1. L12 GaFe₃ (Pm-3m, No. 221), +2% biaxial strain parallel to (001): LDA V/N 11.3 A^3/atom; vs experimental value: unstrained GaFe3 (Pm-3m): volume = 12.45 Å³/atom (diffraction)
2. MgCdSSe (P3m1), at 4 GPa: r2SCAN V/N 24.1 A^3/atom
3. triclinic AlPOTeSe₂ (P1, No. 1): TM V/N 24.7 A^3/atom
4. Pb3MgS2Se2 (R3m): LDA V/N 24.7 A^3/atom
5. rhombohedral CrAuSe₂ (R3m, No. 160): HSE12s V/N 21.1 A^3/atom
6. cubic ZnCoFeV (F-43m, No. 216): PBEsol V/N 11.1 A^3/atom
7. monoclinic ordered SnS₁.₅Se₀.₅ (C2/m, No. 12): r2SCAN+rVV10 V/N 24.3 A^3/atom
8. Ba4Se3Te (I4/mmm), -0.5% uniaxial strain along [110]: WC V/N 37.0 A^3/atom
9. cubic AlNiRuHf (F-43m, No. 216): PET-OMat-S (machine-learned potential) V/N 14.8 A^3/atom
10. tetragonal SnPt₂TiCa (I-4m2, No. 119): optB86b-vdW V/N 20.6 A^3/atom
11. Al3PAs2 (I-4m2), at 1 GPa: PET-OMat-S (machine-learned potential) V/N 22.3 A^3/atom
12. δ′-NbN (P6₃/mmc, No. 194), -0.8% axial strain in the [0001] direction: r2SCAN+rVV10 V/N 10.6 A^3/atom; vs experimental value: unstrained NbN (P63/mmc): volume = 10.55 Å³/atom (diffraction)
13. orthorhombic In₃Al₂As₂Bi₃ (Imm2, No. 44): r2SCAN+D3(BJ) V/N 31.4 A^3/atom
14. trigonal Zr₃S₄Te₂ (P3m1, No. 156): LDA V/N 23.4 A^3/atom
15. Mg4AgPt3Sb4 (P-43m): PET-OMAD-S (machine-learned potential) V/N 21.1 A^3/atom
16. rhombohedral Hg₃MgS₂Se₂ (R-3m, No. 166): PBEsol V/N 20.9 A^3/atom
17. orthorhombic Ni₅Hf (Cmmm, No. 65): MACE-MPA-0 (machine-learned potential) V/N 12.3 A^3/atom
18. hexagonal PbHf₂C (P6₃/mmc, No. 194), -0.75% biaxial strain parallel to (0001): HSE06 V/N 17.7 A^3/atom
19. rhombohedral RbCO₃ (R-3c, No. 167): LDA V/N 18.3 A^3/atom; vs experimental value: RbCO3 (P21/c): volume = 15.37 Å³/atom (diffraction)
20. GeSi3 (P-6m2), -3% biaxial strain in the (0001) plane: LDA V/N 19.3 A^3/atom
21. rhombohedral InS (R-3m, No. 166): PET-OMAD-S+D3(BJ) (machine-learned potential) V/N 24.7 A^3/atom; vs experimental value: InS (Pnnm): volume = 23.29 Å³/atom (diffraction)
22. cubic PbCoIrMn (F-43m, No. 216), at 12 gigapascals: LDA V/N 13.9 A^3/atom
23. cubic WN (Pm-3m, No. 221), -1% biaxial strain parallel to (001): OFR2 V/N 11.3 A^3/atom; vs experimental value: unstrained WN (P-6m2): volume = 10.23 Å³/atom (diffraction)
24. orthorhombic Ca₂GeO₄ (Pbam, No. 55): SevenNet-0 (machine-learned potential) V/N 12.3 A^3/atom; vs experimental value: Ca2GeO4 (Pnma): volume = 14.46 Å³/atom (295 K, diffraction)